DFT results

NiGaAs (space group F-43m) / DFT (LDA) / atomic volume 15 A^3/atom
GST124, 2D sheet, -1% in-plane uniaxial strain perpendicular to the shortest lattice vector / DFT (r2SCAN) (remark: doubtful) / ionization potential 4.6 eV
Al3Sc3YN7 (space group R3m) / PET-OMAD-S (machine-learned potential) / atomic volume 10 A^3/atom
VTa2N3 (space group P-6m2) / PET-MAD-S 1.6 (machine-learned potential) / Voigt–Reuss–Hill shear modulus 235.2 GPa / aggregate Young's modulus Y (VRH) 558.8 GPa / elastic tensor component C11 593.7 GPa / elastic tensor component C12 154.0 GPa / elastic tensor component C13 107.2 GPa / elastic tensor component C33 769.6 GPa
lonsdaleite germanium, shear strain of +2.4% between the [11-20] and [0001] directions / DFT (r2SCAN) (remark: without LO-TO splitting) / ω_max(Γ) 300 cm-1 [observed: unstrained Ge (4-layer polytype, P63/mmc): highest zone-centre phonon = 299 cm⁻¹ (powder, Raman)]
HfTi2MoSi4 (space group Pmm2) / DFT (r2SCAN) / density ρ 6.442 g/cc / average nearest-neighbor distance 2.560 Å / lattice parameter a 3.550 Å / lattice parameter b 7.449 Å / cell parameter along the c axis 4.703 Å / Mo-site bond length averaged over the 10 nearest neighbours 2.736 Å
PbPd2Li (space group Fm-3m) / DFT (r2SCAN) / density ρ 10.65 g/cc / average nearest-neighbor distance 2.786 Å / lattice parameter a 6.434 Å / Pb-site bond length averaged over the 8 nearest neighbours 2.786 Å [observed: a = 6.38 Å (cubic, X-ray diffraction)]
WMoO6, sheet, +0.75% biaxial strain in its plane / DFT (r2SCAN) / computed direct gap E_g,dir 1.143 eV
H4MnO2Br2 (space group C2/m), uniaxial [010] strain of +3% / DFT-PBEsol (remark: not the ground state; doubtful) / hole effective mass (harmonic mean over directions) 1.856 mₑ
TaNbMo2C2 (space group P3m1), P3m1 order with 30% unlike pairs / DFT (LDA) / atomic volume 13 A^3/atom
AlCuTi2 (space group Cmmm), uniaxial [100] strain of +3.6% / PET-OMat-S (machine-learned potential) / atomic volume 15 A^3/atom
ordered Cd0.5Zn0.5Te (space group P3m1) / PBEsol+D3 / hole effective mass (harmonic mean over directions) 0.223 mₑ
magnesium metasilicate ilmenite, 2.5 GPa / rigid-ion Morse (force field) / enthalpy relative to the Cm phase -129.4 meV per atom
sulphur (space group P3121), (0001) plane strained biaxially by +2.25% / GW (G0W0 from PBEsol) / computed energy gap 3.3 eV [observed: unstrained S (Fddd): band gap = 2.5 eV]
ferroelectric LiNbO3 (space group R3c), +2.4% uniaxial strain along [0001] / DFT-PBE / lattice parameter a 5.156 Å / cell parameter along the c axis 14.34 Å / density ρ 4.461 g/cc / average nearest-neighbor distance 1.922 Å / minimum distance from Li to its nearest neighbors 2.085 Å / longest Li–X distance (X = first-shell neighbor) 2.269 Å [observed: unstrained LiNbO3 (R3c): a = 5.148, c = 13.863 Å (single crystal, congruent composition); unstrained LiNbO3 (trigonal 3m, R3c): density = 4.64 g/cm³ (single crystal)]
MoHfO5 (space group Pmn21) / DFT-PBE / atomic volume 14 A^3/atom
cubic SRO (space group Pm-3m) / DFT (r2SCAN) (remark: doubtful) / atomic volume 12 A^3/atom [observed: SrRuO3 (Pnma): volume = 12.08 Å³/atom (diffraction)]
HgZnSeTe (space group R3m) / PBE+D3(BJ) / frequency of the lowest Γ-point optical mode (negative values denote imaginary frequencies) 20.55 cm-1
γ-CuTi (space group P4/nmm), (100) plane strained biaxially by -0.5% / DFT-PBE (remark: doubtful: it includes the strain energy of another functional's geometry) / strain energy 2.375 meV per atom
BeCdH2F2 (space group Cmmm) / DFT-PBEsol / computed energy gap 3.1 eV
ordered NbS1.5Se0.5, 2D sheet / DFT-PBE (remark: doubtful) / work function Φ 6.0 eV
AgTl2AsI6 (space group Fm-3m), 2 GPa / DFT (LDA) (remark: doubtful: the gap is so narrow that the bands may be crossed or inverted) / computed energy gap 0.1 eV
Ta2W2SSe7 (space group P3m1) / PBE+D3(BJ) / DOS near E_F (about ±0.4 eV) 0.353 states/eV per atom
K3MoBr6 (space group Fm-3m) / SCAN / highest spin moment of any atom 2.469 μ_B